Computed values

DFT-r2SCAN gives TiMoCo (No. 44) (lattice parameters set to WMoCo values) a bulk modulus of 195 GPa.

MACE-MPA-0 (machine-learned potential) gives CaMgGa2Al (I-4m2) a bulk modulus of 49 GPa.

DFT-r2SCAN gives LuSb2O4Cl (P4/mmm) a bulk modulus of 88 GPa.

PET-OMat-S (machine-learned potential) gives Hf4CrFe3 (P4/mmm) a bulk modulus of 151 GPa.

SevenNet-0 (machine-learned potential) predicts that Pd4NiAgSn2 (No. 47) has a bulk modulus of 136 GPa.

DFT-r2SCAN gives VAu2 (Immm) (remark: not the ground state; doubtful: it relaxed to a cell whose proportions differ from the given one's by over 8%) a bulk modulus of 137 GPa.

DFT-PBEsol predicts that AuNbN2 (No. 166) has a bulk modulus of 215 GPa.

MACE-MPA-0 (machine-learned potential) predicts that BeZnO2 (No. 122) has a bulk modulus of 155 GPa.

DFT-r2SCAN predicts that CoRuAgCu (No. 25) has a bulk modulus of 167 GPa.

DFT-PBEsol predicts that BaTlO6I (No. 149) has a bulk modulus of 77 GPa.

DFT-PBEsol gives Na2LaYSe4 (P2/m) a bulk modulus of 39 GPa.

DFT-HSE06 gives rock-salt LaN (Fm-3m) a bulk modulus of 135 GPa. In experiments on LaN (Fm-3m), the bulk modulus is 135.5 GPa (powder, high-pressure XRD).